DFT results

Within GGA-PBEsol, cubic Cs$_{2}$NaFeCl$_{6}$ is found to have a cell volume per atom of 27 A^3/atom. In experiments on it, the volume is 27.64 Å³/atom (300 K, diffraction).